r²SCAN gives hexagonal AlCuHfNi (P63mc, hexagonal) a resistivity from phonons at 300 K (in the basal plane) of 28.17 μΩ cm, a resistivity from phonons at 300 K (along c) of 72.29 μΩ cm, an electron-phonon coupling constant λ of 0.394 and an electrons' mean free path at 300 K of 5.263 nm.

PBEsol predicts that B1 FNa has a shear modulus (Hill average) of 31.49 GPa, a Young's modulus (Hill average) of 77.74 GPa, an elastic constant C11 of 102.8 GPa, an elastic constant C12 of 21.77 GPa and an elastic constant C44 of 26.59 GPa. Experimentally, FNa (Fm-3m) has a shear modulus of 31 GPa (cubic, polycrystal, 293 K), a Young's modulus of 76 GPa, a C11 of 97 GPa, a C12 of 24.3 GPa (villiaumite, single crystal, 298 K) and a C44 of 28.1 GPa (cubic, single crystal, 298 K).

HSEsol predicts that β-Ga2O3 (C2/m, monoclinic) ((001) in-plane biaxial strain of -4.5%) has a calculated smallest direct gap of 4.408 eV. Experimentally, unstrained Ga2O3 (β, C2/m) has a smallest direct gap of 4.9 eV (ARPES).

SevenNet-l3i5+D3(BJ) (machine-learned potential) gives trigonal As2Se3 (P-3m1, trigonal) ((0001) in-plane biaxial strain of +2.4%) a lowest optical phonon at the zone centre (negative if imaginary) of -28.16 cm⁻¹.

PET-OMAD-S (machine-learned potential) predicts that defect chalcopyrite Al2Se4Zn has an elastic constant C44 of 37.41 GPa, a Poisson's ratio (Hill average) of 0.234, a longitudinal speed of sound in a polycrystal of 4.187 km/s, a transverse speed of sound in a polycrystal of 2.469 km/s and an elastic Debye temperature of 284.2 K.

HSE06+D3(BJ) gives Sn2TaSe4Te2 (C2/m) (+1% biaxial strain in the (001) plane) a calculated band gap of 0.00 eV.

r²SCAN predicts that rhombohedral NbO12Yb6 (R-3, rhombohedral) (remark: without LO-TO splitting) has a highest zone-center phonon frequency of 749 cm⁻¹.

PBEsol gives triclinic CuInPbSeTe3 (P1, triclinic) a formation energy of -0.14 eV per atom.

r²SCAN predicts that rhombohedral AlNZr2 (R-3m, rhombohedral) (remark: without LO-TO splitting) has a highest zone-center phonon frequency of 511 cm⁻¹.

r²SCAN gives zincblende CSi ((111) in-plane biaxial strain of +3%) (remark: without LO-TO splitting) a highest zone-center phonon frequency of 785 cm⁻¹. Experimentally, unstrained CSi (3C (zinc blende), F-43m) has a highest zone-centre phonon of 797.5 cm⁻¹ (292 K, FTIR reflectance).

HSEsol+SOC gives trigonal Ge4Pb7Si (P3m1, trigonal) (cell parameters taken from Sn7Ge4Si) a density of states within about 0.4 eV of the Fermi level of 0.155 states/eV per atom.

PBEsol+D3(BJ) predicts that Li4HF3 (Pm-3m) (remark: doubtful: it includes the strain energy of another functional's geometry) has a formation energy of -2.40 eV per atom.